Task: estimate the LAK result for ILi₄N (space group R3̄m, no. 166).
Answer: volume 16.0 Å3/atom

Q: What does TPSS give for RhNiSi4 (space group R-3m)?
A: The volume is 14.1 Å3/atom.

Task: estimate the r2SCAN result for chalcopyrite ZnSnP2 (space group I-42d) (-3% uniaxial strain along [110]).
Answer: volume 22.2 Å3/atom

Q: What does PBEsol give for Pt₆TaV (space group Cmmm, no. 65)?
A: The volume is 14.9 Å3/atom.

Task: estimate the PET-OMAD-S (machine-learned potential) result for AlCu₂Pd (space group P4/mmm, no. 123).
Answer: volume 12.7 Å3/atom

Task: estimate the r2SCAN result for AlCd₈ (space group I4/mmm, no. 139).
Answer: volume 21.2 Å3/atom

Q: What does AM05 give for SrSe2 (space group C2/c)?
A: The volume is 28.7 Å3/atom.

Q: What does PBEsol give for Al₄PtRh₃ (space group Pmmm, no. 47) (under 3 GPa pressure)?
A: The volume is 13.3 Å3/atom.

Task: estimate the optB88-vdW result for AlIrRhZn (space group F4̄3m, no. 216) (-2.4% biaxial strain parallel to (110)).
Answer: volume 13.3 Å3/atom

Task: estimate the r²SCAN+rVV10 result for LaNiPtSi (space group R3m, no. 160).
Answer: volume 18.8 Å3/atom

Q: What does r2SCAN give for ordered Mg₀.₂₅Cd₀.₂₅Zn₀.₅Te (space group P3m1, no. 156)?
A: The volume is 31.5 Å3/atom.

Task: estimate the N12 result for Pb₃S₄Se₂Sn₃ (space group P3m1, no. 156) (+2% uniaxial strain parallel to [0001]).
Answer: volume 26.4 Å3/atom

Task: estimate the HSE12s result for Ge₃NiSr (space group Fmm2, no. 42).
Answer: volume 18.9 Å3/atom

Task: estimate the r²SCAN+D4 result for B2S2O9 (space group C2).
Answer: volume 10.5 Å3/atom

Q: What does vdW-DF give for AsAuCa₂ (space group Fm3̄m, no. 225)?
A: The volume is 25.2 Å3/atom.

Task: estimate the BLYP result for BaLa₂O₂ (space group I4/mmm, no. 139) (remark: doubtful: it relaxed to a cell whose proportions differ from the given one's by over 8%).
Answer: volume 34.5 Å3/atom

Experiment gives unstrained NiMn (Pm-3m) a volume of 13.23 Å³/atom (diffraction).
Task: estimate the r²SCAN+rVV10 result for B2 NiMn (space group Pm-3m) (+3% uniaxial strain along [111]).
Answer: volume 12.6 Å3/atom

Q: What does r2SCAN give for Pb₃S₄Sn (space group R3̄m, no. 166) (under 6 GPa pressure)?
A: The volume is 23.9 Å3/atom.

As measured, OZn (P63mc) has a volume of 11.90 Å³/atom (293 K, diffraction).
Q: What does r2SCAN give for graphitic OZn?
A: The volume is 11.3 Å3/atom.

Q: What does CHGNet 0.3.0 (machine-learned potential) give for Ge₃Y (space group Cmcm, no. 63) (+1% uniaxial strain parallel to [010])?
A: The volume is 21.2 Å3/atom.

Experiment gives unstrained ZrS (P4/nmm) a volume of 19.88 Å³/atom (diffraction).
Task: estimate the PBEsol result for ZrS (space group P4/nmm) (-1% biaxial strain in the (001) plane).
Answer: volume 17.1 Å3/atom

Q: What does BEEF-vdW give for V2Ag3Au5 (space group Amm2)?
A: The volume is 17.9 Å3/atom.

Q: What does HSE06 give for HfMoSn (space group I4/mmm)?
A: The volume is 20.1 Å3/atom.

In the lab, RhV (P4/mmm) shows a volume of 13.58 Å³/atom (diffraction).
Task: estimate the PET-OMAD-S (machine-learned potential) result for RhV (space group Cmmm, no. 65).
Answer: volume 13.1 Å3/atom

Q: What does PBEsol give for ScGaAlN3 (space group I4mm) (+1.6% uniaxial strain along [001])?
A: The volume is 9.8 Å3/atom.

Q: What does LDA give for K3HCl2 (space group P-3m1) (-0.75% uniaxial strain along [11-20])?
A: The volume is 25.5 Å3/atom.

Task: estimate the PBEsol result for AlGa₂NP₂ (space group I4̄m2, no. 119) (-3% uniaxial strain parallel to [001]).
Answer: volume 16.8 Å3/atom

Q: What does PET-OMAD-S (machine-learned potential) give for GaN₃Sc₂ (space group Immm, no. 71)?
A: The volume is 10.6 Å3/atom.

Q: What does r2SCAN give for ScAuAg (space group P4/mmm)?
A: The volume is 18.4 Å3/atom.

Q: What does SCAN+rVV10 give for CaPdAg4 (space group F-43m) (+0.5% biaxial strain in the (111) plane)?
A: The volume is 18.8 Å3/atom.

Q: What does PBEsol give for Co₃Ga₄Mn (space group P4/mmm, no. 123) (+1% uniaxial strain parallel to [001])?
A: The volume is 11.8 Å3/atom.

In experiments on Pd3Zr (P63/mmc), the volume is 15.74 Å³/atom (diffraction).
Q: What does optB86b-vdW give for Pd₃Zr (space group Pm3̄m, no. 221)?
A: The volume is 15.9 Å3/atom.